DFT results

At the r²SCAN level, orthorhombic GdNi (space group Cmcm, no. 63) shows a site-projected magnetic moment of Gd of 7.16 Bohr magnetons and a site-projected magnetic moment of Ni of -0.17 Bohr magnetons. Experimentally, it has an ordered moment of 0.11 μB (orthorhombic CrB type, for Ni, 25 K, Ni L2).

At the r2SCAN + SOC level, C13H9Cl2N5 (space group P-1) shows a VB spin splitting of 0.00 meV, a spin-splitting parameter α of the valence band of 0.00 eV Å, a spin-orbit-induced spin splitting in the conduction band of 0.00 meV and a conduction-band spin-splitting coefficient α of 0.00 eV Å.